Calculated properties

tetragonal BiZrY (I4/mmm) | DFT (r2SCAN) | volume 26.6 Å³/atom
orthorhombic InIrS (Pmn2_1) | AM05 | volume 18.0 Å³/atom
LiAgTaNbO6 (R3) | DFT (PBEsol) | bulk modulus 131 GPa
monoclinic Al3GaN4 (C2/m) | hybrid DFT (HSE06) | calculated band gap 4.62 eV [lab value: Al0.75Ga0.25N (alloy, wurtzite, P63mc): band gap 5.25 eV (film, 300 K, deep-UV photoluminescence)]